Compound	Functional	Remark	Calculated E_g^opt (G0W0+BSE) [eV]	measured
PbSb2O6-type SrSb2O6	G0W0 with the Bethe-Salpeter equation (from r2SCAN)	estimated for the indirect exciton, with the direct one at 5.36 eV	5.10	band gap 5.0 eV (powder, optical)